We ran MACE-MPA-0 (machine-learned potential) on Mn2Hg5 (P4/mbm) and found that its average volume per atom is 22 Å^3/atom. In the lab, it shows a volume of 20.39 Å³/atom (diffraction). We ran DFT-HSE06 on SiC3O8 (C2) and found that its average volume per atom is 10 Å^3/atom. When ScAl2Te4 (Imma) is calculated with PET-MAD-S 1.6 (machine-learned potential), the average volume per atom is 30 Å^3/atom. We ran DFT-r2SCAN on HgAsP (R3m) and found that its average volume per atom is 26 Å^3/atom. When Zr8Pd5Pt3Sn2Ge2Si4 (Cm) is calculated with r²SCAN+rVV10, the average volume per atom is 19 Å^3/atom. We ran PET-OMat-S (machine-learned potential) on Ba4Ni7PtP12 (P-1) and found that its average volume per atom is 20 Å^3/atom. When Pb4Sn2S2TeSe3 (Cm) is calculated with DFT-PBEsol, the average volume per atom is 28 Å^3/atom. When HfTi2O (Cmmm) is calculated with DFT-PBEsol, the average volume per atom is 14 Å^3/atom. When Ca2MgS3 (P-3m1) is calculated with DFT-HSE06, the average volume per atom is 21 Å^3/atom. We ran r²SCAN+D3(BJ)-ATM on YZnAsO (R-3m) and found that its average volume per atom is 17 Å^3/atom. We ran PBEsol+D3(BJ) on CaCu2SiSe4 (I222) and found that its average volume per atom is 20 Å^3/atom. When ZrGe2 (P21/m) is calculated with DFT-r2SCAN, the average volume per atom is 18 Å^3/atom. When ZrGe2 (Cmcm) is measured, the volume is 17.78 Å³/atom (diffraction).